Calculated properties

According to r2SCAN meta-GGA, trigonal GaHfN [P3m1] has a volume of 13.8 Å³/atom.
At the r²SCAN+U+rVV10 level, TiCF7 [P1] shows a volume of 12.8 Å³/atom.
According to r²SCAN+rVV10, tetragonal Ti2AsF [P4/mmm] has a volume of 15.0 Å³/atom.
At the r2SCAN meta-GGA level, tetragonal SrMg2Ge [P42/mmc] shows a volume of 29.4 Å³/atom.
At the HSE06 hybrid DFT level, monoclinic NiTi2NbN5 [C2/m] shows a volume of 9.6 Å³/atom.
At the r2SCAN meta-GGA level, VCuSi [Pnma] shows a volume of 12.6 Å³/atom.
At the r2SCAN meta-GGA level, triclinic CaCO3 [P-1] shows a volume of 12.0 Å³/atom. Experimentally, it has a volume of 11.35 Å³/atom (293 K, diffraction).
At the r²SCAN+rVV10 level, orthorhombic ordered ZnSe0.5S0.5 [Pca21] shows a volume of 20.8 Å³/atom.
At the r²SCAN+U+rVV10 level, triclinic (H3O)Mn(HSO4)(O2)(SO4)·4H2O [P-1] shows a volume of 9.3 Å³/atom.
At the r²SCAN+rVV10 level, monoclinic Bi3NbO5 [P21/c] shows a volume of 17.2 Å³/atom.
According to r²SCAN+rVV10, triclinic TiWO5 [P-1] has a volume of 11.1 Å³/atom.
According to HSE06 hybrid DFT, rhombohedral Fe3ScO6 [R-3] has a volume of 10.4 Å³/atom.
At the r2SCAN meta-GGA level, Fe3RhAl4 [P4/mmm] shows a volume of 12.8 Å³/atom.
At the r²SCAN+rVV10 level, orthorhombic La2FeRhTe6 [Cmcm] shows a volume of 28.6 Å³/atom.
According to r2SCAN meta-GGA, trigonal Sr3Ni2H9 [P-3m1] has a volume of 10.8 Å³/atom.
According to r²SCAN+rVV10, monoclinic VAg2As2 [C2/m] has a volume of 17.2 Å³/atom.
According to r²SCAN+rVV10, monoclinic Sb2F5 [P2] has a volume of 16.8 Å³/atom.
According to r2SCAN meta-GGA, orthorhombic Y3Co13Al2 [Cmmm] has a volume of 14.3 Å³/atom.
According to r²SCAN+U, orthorhombic CsVF5 [Pnma] has a volume of 17.4 Å³/atom.
According to r2SCAN meta-GGA, trigonal ordered Sc0.5Ga0.5N [P3m1] has a volume of 11.4 Å³/atom.
At the r²SCAN+rVV10 level, Y2TaTe5 [P-1] shows a volume of 32.7 Å³/atom.
At the r²SCAN+rVV10 level, triclinic Sc4Ge4NO2F27 [P1] shows a volume of 15.2 Å³/atom.
At the r²SCAN+rVV10 level, monoclinic Mo3As5 [C2/m] shows a volume of 16.8 Å³/atom.
At the r²SCAN+rVV10 level, hexagonal MoSe [P63/m] shows a volume of 22.7 Å³/atom.
According to r²SCAN+rVV10, monoclinic YC3N5 [P21/m] has a volume of 14.5 Å³/atom.
According to r2SCAN meta-GGA, monoclinic InGe3N5 [Pc] has a volume of 13.3 Å³/atom.
According to r²SCAN+rVV10, cubic Pd2S [I-43d] has a volume of 16.0 Å³/atom.
According to r2SCAN meta-GGA, MnFeIr [Cmcm] has a volume of 13.4 Å³/atom.
At the DFT (PBEsol) level, AcFe2Ge2 [I4/mmm] shows a volume of 17.7 Å³/atom.
According to r²SCAN+U, monoclinic CuO2 [C2/c] has a volume of 10.1 Å³/atom. When CuO2 (Fmmm) is measured, the volume is 18.93 Å³/atom (diffraction).
According to r²SCAN+rVV10, Co3AsP [Pmm2] has a volume of 12.0 Å³/atom.
According to r2SCAN meta-GGA, rhombohedral RhPd2 [R-3m] has a volume of 14.8 Å³/atom.